How well do first-principles methods describe C12H12F3NO3S (P1)?

### Volume
| source | value | notes |
|---|---|---|
| r2SCAN+rVV10 | 9.35 Å³/atom | calculated |
| lab | 10.41 Å³/atom | 293 K, diffraction |